DFT results

Crystal; Symmetry; System; observed; Method; Remark; Result
Sn2Si2CGe3; Pmm2; Ga substituting for Sn (next to 2 C), 25% Ga; -; r2SCAN; -; "lattice constant a 3.875 Å; lattice constant b 7.522 Å; lattice constant c 5.638 Å; mean distance from the doped site to its 2 nearest neighbours 2.151 Å; change in volume per atom -3.523 %"
TaNbCN; P3m1, trigonal; oxygen dopant on a nitrogen site (ON), -0.5% equibiaxial strain parallel to (0001), O doping level 25%; -; PBE; -; "lattice constant a 3.020 Å; lattice constant c 5.556 Å; mean distance from the doped site to its 6 nearest neighbours 2.283 Å; change in volume per atom 0.789 %"
Ta2TiC3; Immm, orthorhombic; -; -; r2SCAN; -; "lattice constant a 3.130 Å; lattice constant b 4.427 Å; lattice constant c 9.391 Å"
As; -; Ge substituting for As in a sheet, 1 in 32; -; PBEsol; doubtful: the cells may differ in a second way, such as a distortion that only some of them made, so their differences needn't come from the stated change; "lattice constant a 3.713 Å; lattice constant b 4.249 Å; height between the outermost atoms 2.913 Å; change in area per atom -3.607 %"
Al4AsSb3; R3m; Sn substituting for Sb (site 3 of 3), under +3% of biaxial strain in the (0001) plane ({111} on the underlying cubic axes), 1 in 12; -; PBEsol; -; "lattice constant a 4.399 Å; lattice constant c 41.35 Å; mean distance from the doped site to its 4 nearest neighbours 2.668 Å; change in volume per atom 0.476 %"
YGa2; P6/mmm, hexagonal; aluminum dopant on a gallium site (AlGa), 1 out of 16; -; PBEsol; -; "lattice constant a 4.200 Å; lattice constant c 4.007 Å; mean distance from the doped site to its 3 nearest neighbours 2.431 Å; change in volume per atom 0.235 %"
RbNiCl3; P63/mmc, hexagonal; -; a = 6.93, c = 5.89 Å (20 K, indexing of a neutron Laue pattern); r2SCAN; -; "lattice constant a 6.970 Å; lattice constant c 5.884 Å"
Cd2SSe; R3m, rhombohedral; -; -; PBEsol; -; "lattice constant a 4.201 Å; lattice constant c 20.62 Å; density 5.310 g/cm³; mean distance to the nearest neighbour 2.546 Å; shortest distance between two atoms 2.517 Å"
YSc2InN4; I-4m2; Hf substituting for Sc (site 1 of 2), 1 in 8; -; PBE; -; "lattice constant a 4.676 Å; lattice constant c 9.388 Å; mean distance from the doped site to its 6 nearest neighbours 2.249 Å; change in volume per atom 0.418 %"
TaW2ReSe8; Pmm2, orthorhombic; chromium dopant on a tungsten site (CrW) (site 1 of 2), 1 out of 4; -; PBE+D3(BJ); -; "lattice constant a 3.324 Å; lattice constant b 12.47 Å; lattice constant c 5.711 Å; mean distance from the doped site to its 6 nearest neighbours 2.479 Å; change in volume per atom -0.440 %"
CaI2; Pnnm, orthorhombic; -; CaI2 (P-3m1): density 3.96 g/cm³ (288 to 298 K); r2SCAN; -; "lattice constant a 7.146 Å; lattice constant b 7.600 Å; lattice constant c 4.628 Å; density 3.883 g/cm³; mean distance to the nearest neighbour 3.134 Å; mean distance from I to its 3 nearest neighbours 3.147 Å"
RuGe; Pm-3m, cubic; platinum dopant on a ruthenium site (PtRu), 1 out of 16; -; r2SCAN; -; "lattice constant a 3.021 Å; mean distance from the doped site to its 8 nearest neighbours 2.678 Å; change in volume per atom 0.911 %"
RbCl; R-3m, rhombohedral; at a (111) biaxial strain of +1%; -; PBE; -; "lattice constant a 5.713 Å; lattice constant c 6.858 Å"
Cd2Ta2O7; Fd-3m, cubic; bismuth dopant on a cadmium site (BiCd), 1 out of 8; -; PBEsol; -; "lattice constant a 10.43 Å; mean distance from the doped site to its 2 nearest neighbours 2.376 Å; change in volume per atom 1.134 %"
orthorhombic PtSi; -; -; a = 5.595, b = 3.603, c = 5.932 Å (diffraction, on the paper's own axes), density 12.4 g/cm³ (orthorhombic, 298 K); PBE; -; "lattice constant a 5.660 Å; lattice constant b 3.635 Å; lattice constant c 5.995 Å; density 12.02 g/cm³; mean distance to the nearest neighbour 2.442 Å; shortest distance between two atoms 2.442 Å"
MoSiC2; R3m, rhombohedral; bismuth dopant on a silicon site (BiSi), 1 out of 7; -; PBE; -; "lattice constant a 3.160 Å; lattice constant c 17.00 Å; mean distance from the doped site to its 4 nearest neighbours 2.322 Å; change in volume per atom 4.457 %"
InGaN2; P3m1, trigonal; tin dopant on an indium site (SnIn), 1 out of 9; -; r2SCAN; -; "lattice constant a 3.369 Å; lattice constant c 5.522 Å; mean distance from the doped site to its 4 nearest neighbours 2.069 Å; change in volume per atom 0.489 %"
InAlZnO4; R3m, rhombohedral; tin dopant on an aluminum site (SnAl), 1 out of 4; -; PBE; -; "lattice constant a 3.354 Å; lattice constant c 26.25 Å; mean distance from the doped site to its 5 nearest neighbours 2.080 Å; change in volume per atom 4.847 %"
GeSb2Se4; R3m, rhombohedral; aluminum dopant on a germanium site (AlGe), 1 out of 4; -; rev-vdW-DF2; -; "lattice constant a 4.019 Å; lattice constant c 38.72 Å; mean distance from the doped site to its 3 nearest neighbours 2.506 Å; change in volume per atom -0.698 %"
face-centered cubic In; -; substitutional gallium (GaIn), 1 out of 27; -; LDA; -; "lattice constant a 4.600 Å; mean distance from the doped site to its 12 nearest neighbours 3.209 Å; change in volume per atom -1.018 %"
WMoGeSi3; P4mm, tetragonal; -; -; LDA; -; "lattice constant a 3.207 Å; lattice constant c 7.869 Å"
A15 V3Si; Pm-3n, cubic; germanium dopant on a silicon site (Ge(Si)), 1 out of 8; -; r2SCAN; -; "lattice constant a 4.690 Å; mean distance from the doped site to its 12 nearest neighbours 2.654 Å; change in volume per atom 0.468 %"
CuAl3; Pm-3m, cubic; -; -; PBE; -; "lattice constant a 3.925 Å; density 3.969 g/cm³; mean distance to the nearest neighbour 2.775 Å; shortest distance between two atoms 2.775 Å"
GeSb2Te4; R-3m, rhombohedral; gallium dopant on a germanium site (GaGe), 1 out of 4; -; r2SCAN; -; "lattice constant a 4.287 Å; lattice constant c 39.26 Å; mean distance from the doped site to its 6 nearest neighbours 2.922 Å; change in volume per atom -0.383 %"
CdHg4Te5; F222; Bi substituting for Hg (site 1 of 2), 1 in 12; -; r2SCAN; -; "lattice constant a 6.662 Å; lattice constant b 6.640 Å; lattice constant c 32.96 Å; mean distance from the doped site to its 4 nearest neighbours 3.048 Å; change in volume per atom 2.809 %"
CrTaTe4; Pmn21, orthorhombic; -; -; rev-vdW-DF2; -; "lattice constant a 3.707 Å; lattice constant b 6.498 Å; lattice constant c 13.27 Å; density 7.726 g/cm³; mean distance to the nearest neighbour 2.709 Å; mean spacing of the layers 6.633 Å"
kesterite Cu2ZnSnS4; -; magnesium dopant on a copper site (MgCu) (site 2 of 2), 1 out of 8; -; PBE; -; "lattice constant a 5.526 Å; lattice constant c 11.00 Å; mean distance from the doped site to its 4 nearest neighbours 2.457 Å; change in volume per atom 2.413 %"
WNbS2Se2; P3m1, trigonal; -; -; PBE+D3(BJ); -; "lattice constant a 3.285 Å; lattice constant c 12.33 Å"
SiC; P3m1, trigonal; nitrogen dopant on a carbon site (NC) (site 2 of 5), 1 out of 20; -; PBE; -; "lattice constant a 3.090 Å; lattice constant c 12.62 Å; mean distance from the doped site to its 4 nearest neighbours 1.927 Å; change in volume per atom -0.561 %"
ZrSnTe4; -; sheet; -; LDA; -; "lattice constant a 3.871 Å; lattice constant b 7.070 Å; mean distance to the nearest neighbour 2.869 Å; height between the outermost atoms 3.552 Å; mean distance from Zr to its 6 nearest neighbours 2.860 Å"
Ge3Si3N8; Pm; Ga substituting for Ge (site 2 of 3), 1 in 6; -; PBEsol; -; "lattice constant a 7.848 Å; lattice constant b 2.998 Å; lattice constant c 7.907 Å; mean distance from the doped site to its 4 nearest neighbours 1.852 Å; change in volume per atom 0.887 %"
CdMg4Te5; Cm, monoclinic; -; -; PBEsol; -; "lattice constant a 7.901 Å; lattice constant b 4.571 Å; lattice constant c 18.77 Å; density 4.193 g/cm³; mean distance to the nearest neighbour 2.790 Å; mean distance from Mg to its 4 nearest neighbours 2.790 Å"